Simulation summary

MnTiO2Br2 (Pmm2), +1% biaxial strain in the (001) plane by rev-vdW-DF2 => lattice constant a 3.477 Å, lattice constant b 3.824 Å, lattice constant c 8.508 Å, density 4.324 g/cm³, mean distance to the nearest neighbour 2.186 Å, shortest distance from O to its first shell of neighbours 1.936 Å
ordered MoTe1.5S0.5, 2D form, +2.4% biaxial strain in its plane by SevenNet-0 (machine-learned potential) => lowest optical phonon at the zone centre (negative if imaginary) 48.61 cm⁻¹
Na2BiAsSnS6 (P3) by MACE-MPA-0 (machine-learned potential) => lowest optical phonon at the zone centre (negative if imaginary) 52.36 cm⁻¹
ScAlSe2Te (R3m) by PBE+D3(BJ) => energy of formation -1.04 eV per atom
HfWC (P3m1) by revPBE => volume 14.3 Å³ per atom
alpha-quartz silica (P3221), +2.25% uniaxial strain along [0001] by non-SCC DFTB (tight binding) => volume 12.6 Å³ per atom [experiment: unstrained SiO2 (P3221): volume = 12.54 Å³/atom (diffraction)]
Ba5MoMn4O15 (Cmmm) by PBE+U => volume 13.3 Å³ per atom
strontium hafnate (Cmcm) by PBEsol => volume 13.4 Å³ per atom